First-principles data

SrCdPF [P4/nmm], in the unit cell of BaCdPF by DFT-PBE (remark: doubtful) → average high-frequency dielectric constant 7.752, direction-averaged n(0) 2.784
CaBi2 [Cmcm] by LAK → computed band gap 0.0 eV; vs experiment: band gap = 0 eV (a metal, no gap)
ZnSiN2 [P3m1] by vdW-DF-cx → Debye temperature (elastic) 664.5 K
CrSb2 [Pnn2], -1.2% [010] uniaxial strain by DFT-PBEsol → net magnetic moment μ 0.0 μ_B/atom; vs experiment: unstrained CrSb2 (I4/mcm): saturation moment per atom = 0.4 μB (saturation moment)
Rb2SiF6 [Fm-3m], in the unit cell of K2SiF6 by DFT-PBEsol → static dielectric constant ε0 4
Bi3Sb5 [Cm], 42% unlike-species pairs, Cm ordering by DFT-PBE → D_calc 7.542 g cm⁻³, average nearest-neighbour interatomic distance 2.979 Å, a-axis lattice constant 9.463 Å, b lattice parameter 8.925 Å, lattice parameter c 6.461 Å, lattice parameter β (conventional cell) 94.30 °
GeSi2 [Imm2], at 0.5 GPa by DFT (r2SCAN) → mean atomic volume 21 Å³/atom
Pb3CdSe4 [R-3m], on the lattice of Pb3ZnSe4 by DFT-PBE → average nearest-neighbour interatomic distance 2.981 Å, mean distance between the cadmium site and the 6 closest atoms 2.875 Å
MnNiP [P-62m], (0001) plane strained biaxially by -0.8% by PBE+rVV10L → density of states N(E) averaged over approximately EF ± 0.2 eV 0.601 states/eV per atom, spin polarization near EF -54.44 %, largest on-site spin moment 2.398 μ_B
LiAlS2 [P3m1], (0001) plane strained biaxially by -3% by PET-OMat-S (machine-learned potential) → lowest q = 0 optical phonon frequency ν_opt (minus sign if imaginary) 20.70 cm-1
MoSSe, sheet by DFT-PBEsol → in-plane ⟨Y2D⟩ 123.3 N/m
BiSbS3 [R3m] by PBE+D3(BJ) → mean atomic volume 25 Å³/atom